| crystal | space group | case | functional | remark | result | lab value |
|---|---|---|---|---|---|---|
| AgScSe$_{2}$ | P3m1 | (11-20) surface plane | r2SCAN | - | surface formation energy 0.51 J/m² | - |
| Fe (iron) | Im-3m | spin polarisation off | r2SCAN | - | volume 10.2 Å3/atom | Fe (Im-3m): volume 11.76 Å³/atom (298 K, diffraction) |
| Ba$_{2}$BiO$_{4}$ | I4/mmm | (2 1 1) surface plane | r2SCAN | - | surface formation energy 0.48 J/m² | - |
| PrCoSb$_{2}$ | P4/nmm | - | r2SCAN | 4f moments left out | magnetic moment per atom 0.00 Bohr magnetons per atom | - |
| Ti3SnO8 | Cmmm | - | r2SCAN | - | bulk modulus B$_{0}$ 228 GPa | - |
| Sc$_{3}$BO$_{6}$ | Pnma | (0 2 1) surface plane | r2SCAN | - | ionization potential 7.08 eV | - |
| Na$_{5}$Mn$_{3}$Sb$_{2}$O$_{10}$ | P1 | - | r²SCAN+U | - | formation energy -1.87 eV per atom | - |
| LaNi$_{3}$Ge$_{2}$ | P6$_{3}$/mmc | (10-14) surface plane, spin polarisation off | r2SCAN | - | surface formation energy 1.43 J/m² | - |
| Zr$_{5}$Te$_{4}$ | I4/m | - | PBEsol | - | phonon contribution to the resistivity at T = 300 K along the best-conducting axis 67.44 μΩ-cm; ρ$_{max}$/ρ$_{min}$ over crystal directions 1.01; Ziman resistivity ρ$_{e}$-ph at T = 77 K 11.19 μΩ-cm; phonon-limited (1/ρ)(dρ/dT) at T = 300 K 0.358 % per K; τ$_{Drude}$(300 K) 11.5 fs; DFT-PBEsol intraband plasma frequency 2.51 eV | - |
| SmAgAs$_{2}$ | Pnma | - | r2SCAN | - | electron–phonon coupling constant times mean square phonon energy 54.3 meV²; α²F-weighted log-average phonon energy from r2SCAN, including any correction for SOC 13.9 meV | - |
| LaCrTeO$_{6}$ | P-31c | - | Boltzmann equation in r²SCAN+U | without scattering by spins | ratio of maximum to minimum directional lattice thermal conductivity at 300 K from the Boltzmann transport equation with r2SCAN+U 1.37; lowest directional κ$_{L}$ at 300 K (r2SCAN+U, phonon BTE) 6.26 W/m-K; isotropically averaged lattice contribution to the thermal conductivity at 300 K (DFT+U, r2SCAN functional) 7.82 W/m-K | - |
| KNaMnO$_{2}$ | C2/m | temperature: 300 | r²SCAN+U | - | four-phonon scattering fraction for heat-carrying modes at 300 K from the Boltzmann transport equation with r2SCAN+U 13.3 %; mean free path at which the normalized cumulative κ$_{ph}$ reaches 0.5 at 300 K in r²SCAN+U BTE calculations 16.2 nm | - |
| CsIn3Pb | Cmcm | - | r2SCAN | - | formation energy -0.23 eV per atom | - |
| CdAlBiTe | R3m | - | HSE06 | - | calculated minimum vertical gap between the valence and conduction bands 0.56 eV | - |
| BaGa$_{2}$O$_{4}$ (barium gallate) | P6$_{3}$ | - | HSE06, of the electrons alone, at long wavelengths | - | birefringence 0.023; index of refraction 1.754 | - |
| Hf$_{3}$O | R-3c | - | r²SCAN, from the Fermi surface | - | average plasma frequency 2.17 eV | - |
| In$_{2}$Te$_{2}$S | Cc | temperature: 300 | r²SCAN+rVV10 | - | lattice thermal conductivity along [001] at 300 K obtained by solving the BTE with r2SCAN force constants 2.67 W/m-K | - |
| Mn$_{6}$AlGe | C2/m | - | r2SCAN | - | formation energy -0.16 eV per atom | - |
| β-PrZnPO | - | - | HSE06 | - | density ρ 5.78 g/cm³; decomposition energy (negative if stable) -89 meV/atom | - |
| CaAgZn | C2/m | (1 1 -2) surface plane | r2SCAN | - | electron work function 3.27 eV | - |
| YFe$_{8}$Al$_{4}$ | I4/mmm | - | r2SCAN | - | magnetic moment per atom 1.46 Bohr magnetons per atom | - |
| In3PTe3 | Pmn21 | - | r2SCAN | - | magnetic moment per atom 0.00 Bohr magnetons per atom | - |
| Ba$_{6}$Rh$_{2}$Ag | P-31m | - | r²SCAN+rVV10 | - | shear elastic modulus 8 GPa; E 20 GPa | - |
| CaZnSn | P6$_{3}$/mmc | - | rev-vdW-DF2 | - | calculated band gap 0.00 eV | - |